Simulation summary

Calculations on Ba2CuTe3 (P-6) (at a pressure of 8 GPa) with DFT (PBEsol) yield a mean atomic volume of 33.8 Å3/atom.
Experiment gives unstrained AlSb (F-43m) a static permittivity of 12.04. With DFT (PBEsol), we obtain for zinc-blende AlSb (ε_biax = +2.4% in the (111) plane) (remark: doubtful) a total (electronic + ionic) dielectric constant of 14.0.
Calculations on Nb2AsP (Imm2) (-0.75% biaxial strain in the (001) plane) with PET-OMAD-S (machine-learned potential) yield a mean atomic volume of 16.3 Å3/atom.
With DFT (r2SCAN), we obtain for Ta3Mo2CrN6 (P3m1) (+1% biaxial (0001) strain at constant perpendicular cell length) a near-Fermi-level density of states (DOS, window half-width ≈ 0.4 eV) of 0.434 states/eV per atom.
With SevenNet-0 (machine-learned potential), we obtain for HfSnSi2O8 (P3) a formation energy per atom of -2.55 eV/atom.
With DFT (PBEsol), we obtain for CoCuAl (I4mm) a mean atomic volume of 11.5 Å3/atom.
With MACE-MPA-0 (machine-learned potential), we obtain for MgZrO3 (Pnma) a formation energy per atom of -3.13 eV/atom.
With MACE-MPA-0 (machine-learned potential), we obtain for Mn4N (P-43m) an elastic stiffness constant C11 of 98.18 GPa, an elastic stiffness constant C12 of 84.33 GPa and an elastic stiffness constant C44 of -9.39 GPa.
With r2SCAN+D3(BJ), we obtain for PBr3 (P63) a directionally averaged hole effective mass (harmonic mean) of 6.078 m_e, a polycrystalline shear modulus in the Voigt-Reuss-Hill approximation of 3.92 GPa, a Hill-averaged Young's modulus of 10.02 GPa, an elastic stiffness constant C11 of 13.52 GPa and an elastic stiffness constant C12 of 3.68 GPa.
Calculations on 1T-HfS2 (P-3m1) (ε_biax = +3% in the (0001) plane) with DFT (PBE) yield a computed smallest direct gap of 1.655 eV.
With SevenNet-0 (machine-learned potential), we obtain for NaZnSn (P63/mmc) (remark: doubtful: it relaxed to a cell whose proportions differ from the given one's by over 8%) an elastic stiffness constant C44 of 14.87 GPa, a Voigt-Reuss-Hill Poisson ratio ν_VRH of 0.306, a longitudinal acoustic velocity (polycrystalline average) of 3.000 km/s, a polycrystalline shear wave velocity of 1.585 km/s and a Debye temperature from elastic constants of 186.8 K.
Calculations on L10 NiFe (P4/mmm) (ε_biax = -3% in the (001) plane) with DFT (PBEsol) yield a strain component in the direction normal to (001) of 2.889 %.
Calculations on MgZnGe2O6 (Cm) with DFT (PBEsol) yield a mean atomic volume of 10.8 Å3/atom.
Calculations on Zr2Se3Te (Cm) (ε_biax = -1% in the (100) plane) with r2SCAN+D3(BJ) yield a mean atomic volume of 26.7 Å3/atom.
Calculations on RbHS (P21/m) with DFT (PBEsol) yield a mean atomic volume of 25.4 Å3/atom.
Calculations on MgTaHg6 (P-6m2) with PET-OMat-S (machine-learned potential) yield a polycrystalline shear modulus in the Voigt-Reuss-Hill approximation of 15.48 GPa, a Hill-averaged Young's modulus of 43.01 GPa, an elastic stiffness constant C11 of 80.57 GPa, an elastic stiffness constant C12 of 57.03 GPa, an elastic stiffness constant C13 of 49.90 GPa and an elastic stiffness constant C33 of 113.8 GPa.
Experimentally, unstrained V2O3 (corundum, R-3c) has a = 4.952, c = 14.005 Å (298 K). Experimentally, unstrained V2O3 (karelianite, R-3c) has a density of 5.021 g/cm³ (X-ray density from cell volume, diffraction). Calculations on corundum V2O3 (R-3c) (+1.2% axial strain in the [0001] direction) with DFT (PBEsol) yield a cell parameter a of 4.752 Å, a unit cell dimension c of 14.40 Å, a volumetric mass density of 5.302 g/cc, a ⟨dNN⟩ of 1.951 Å, a shortest O–X distance (X in the first shell) of 1.951 Å and a longest O–neighbour distance in the first coordination sphere of 2.013 Å.
Calculations on Ca4FeTaO8 (Cmmm) (lattice parameters set to Sr4FeTaO8 values) with DFT (PBEsol) (remark: doubtful) yield a near-Fermi-level density of states (DOS, window half-width ≈ 0.4 eV) of 0.384 states/eV per atom and a spin polarization near EF of -34.21 %.
With rigid-ion Morse (force field), we obtain for Mg4GeSiO8 (P3m1) a mean atomic volume of 11.1 Å3/atom.
With hybrid DFT (HSE06), we obtain for Cu2InAlO4 (P-3m1) a computed band gap of 1.93 eV.
Calculations on TaSiGe2 (P-4m2) with DFT (r2SCAN) yield a volumetric mass density of 6.345 g/cc, a ⟨dNN⟩ of 2.442 Å, a cell parameter a of 3.924 Å, a unit cell dimension c of 24.08 Å and a mean bond length between the Ta site and its 4 nearest neighbours of 2.537 Å.
Calculations on LuYHg6 (R-3m) with DFT (r2SCAN) yield a near-Fermi-level density of states (DOS, window half-width ≈ 0.2 eV) of 0.352 states/eV per atom.
With PET-MAD-S 1.6 (machine-learned potential), we obtain for SiSn (Pmma) (ε_biax = -0.8% in the (001) plane) a mean atomic volume of 26.8 Å3/atom.
With PET-MAD-S 1.6 (machine-learned potential), we obtain for ScTaP2 (P-3m1) (+3% biaxial (0001) strain at constant perpendicular cell length) an energy difference ΔE with respect to the unstrained lattice of 28.23 meV per atom and a ⟨σ∥⟩ (tension positive) of 8.302 GPa.